Simulation summary

Crystal & Space group & System & Method & Remark & Result & expt. \\
\hline
monoclinic Cd2Sn2SbAs3 & C2, monoclinic & - & r2SCAN+rVV10 & - & bulk modulus 54 GPa & - \\
Pb2SnO4 & P42/mbc & - & HSE06 & - & calculated band gap 3.26 eV & - \\
monoclinic In2S5 & C2/m, monoclinic & - & HSE06 & - & calculated least direct gap 2.04 eV; calculated band gap with spin-orbit coupling 1.79 eV & - \\
monoclinic Cs2SiS3 & C2/m, monoclinic & gap: HSE06 & the Bethe-Salpeter equation (on r2SCAN's bands, from HSE06's gap) & - & photon energy of the first bright exciton (counted from HSE06's gap) 3.62 eV & - \\
hcp technetium(0001) surface & P6_3/mmc, hexagonal & - & RPA, on RPBE's structures & - & adsorption energy of H in the RPA -0.73 eV; adsorption energy of CO in the RPA -1.33 eV; adsorption energy of H less that of CO in the RPA 0.61 eV & - \\
monoclinic Bi7Ru16AsO48 & Cm, monoclinic & - & r2SCAN & - & volume 12.7 Å³/atom & - \\
orthorhombic Ca2In & Pnma, orthorhombic & - & r2SCAN & - & shear modulus 18 GPa; Young's modulus 45 GPa & - \\
CaSnSiO5 & C2/c & - & HSE06 & - & calculated least direct gap 5.46 eV; calculated band gap with spin-orbit coupling 5.35 eV; density 4.51 g/cm³; energy above competing phases 3 meV/atom & density = 4.3 g/cm³ (malayaite) \\
tetragonal Hf3Se2 & I4/mmm, tetragonal & - & vdW-DF-cx & - & formation energy -0.97 eV/atom & - \\
hR24-WB3 & R-3m & (10-11) surface & r2SCAN+rVV10 & - & work function 6.06 eV & - \\
orthorhombic LuMoO3 & Pnma, orthorhombic & - & r2SCAN+U & - & density 8.80 g/cm³ & - \\
zircon-type scandium vanadate & I4_1/amd, tetragonal & - & r2SCAN & - & elongation of the equilibrium shape 1.28; flatness of the equilibrium shape 1; share of the equilibrium shape on its main form of face 46 %; mean surface energy of the equilibrium shape 0.75 J/m²; formation energy of a 5 nm particle -3.065 eV per atom; sphericity of the equilibrium shape 0.895 & - \\
Ga2V4O9 & P-3c1 & - & r2SCAN+rVV10 & - & density 5.47 g/cm³; energy above competing phases 36 meV/atom; cohesive energy 5.91 eV/atom & - \\
orthorhombic NaCuTiS3 & Pnma, orthorhombic & - & r2SCAN & - & bulk modulus 47 GPa & - \\
NbMoB & Cmcm & (061) surface & PBEsol & - & work function 4.53 eV & - \\
Au2Al2TeSe3 & C2 & - & HSE06 & - & calculated least direct gap 1.92 eV; calculated band gap with spin-orbit coupling 1.84 eV & - \\
hexagonal BaAu2(10-11) surface & P6/mmm, hexagonal & - & r2SCAN & on (10−11), next to Au and Ba & barrier to splitting adsorbed N2 in r2SCAN 5.05 eV; barrier to splitting gaseous N2 in r2SCAN 4.90 eV; energy of N2's fragments side by side in r2SCAN 4.46 eV; transition-state energy for splitting N2 in r2SCAN 4.902 eV & - \\
hexagonal Lu5In3 & P6_3/mcm, hexagonal & - & r2SCAN+rVV10 & - & formation energy -0.45 eV/atom & - \\
tetragonal Y5Al2Sn & I4/mcm, tetragonal & - & r2SCAN+rVV10 & - & volume 27.2 Å³/atom & - \\
monoclinic Be2Sn2AsP3 & C2, monoclinic & In_Sn defect & a hydrogen-like model (on r2SCAN's band mass) & a hydrogen-like estimate & defect's acceptor level, above the valence-band top 0.03 eV; defect's deepest level, from the nearer band edge 0.03 eV & - \\
AlSiTe & R-3m & - & r2SCAN & - & density 3.62 g/cm³; energy above competing phases 2 meV/atom; cohesive energy 3.82 eV/atom & - \\
Heusler Fe2MnAl & - & - & revTPSS & - & largest atomic moment 2.11 μB; magnetisation 0.00 T; lead of parallel spins over the best other order -53 meV per magnetic atom & saturation moment per atom = 0.395 μB (magnetization) \\
Al4GeSb2Se & I-42m & - & r2SCAN+rVV10 & - & density 3.97 g/cm³; energy above competing phases 39 meV/atom; cohesive energy 3.71 eV/atom & - \\
Zn8Ta7SbO28 & Cm & - & r2SCANh & - & calculated band gap with spin-orbit coupling 4.52 eV; density 6.66 g/cm³; energy above competing phases 116 meV/atom & - \\
triclinic LaNi4Sb3O12(1-12) surface & P1, triclinic & - & r2SCAN+U+rVV10 & may be polar & surface energy 1.36 J/m2 & - \\
monoclinic Pb24MgSn8Te32 & Cm, monoclinic & no spin & r2SCAN+rVV10 & - & volume 33.7 Å³/atom & - \\
orthorhombic Cu2GeTe2Se(100) surface & Imm2, orthorhombic & - & r2SCAN & - & surface energy 0.37 J/m2 & - \\
Pb15NiS48 & P1 & - & HSE06 & - & calculated band gap 1.11 eV & - \\
monoclinic Mn2Fe3Al3 & Cm, monoclinic & - & r2SCAN & - & net magnetic moment 0.00 μB/atom & - \\
orthorhombic strontium orthostannate & Pbam, orthorhombic & - & the study of doping limits (r2SCAN, against HSE06's band edges) & - & p-type doping limit above the valence-band top 1.05 eV; n-type doping limit below the conduction-band bottom 0.14 eV & - \\
monoclinic NaTl3Se4 & P2/c, monoclinic & - & HSE06 & - & calculated band gap 0.00 eV & - \\
CaLa2Bi2 & P4/mbm & (100) surface & r2SCAN+rVV10 & - & work function 3.12 eV & - \\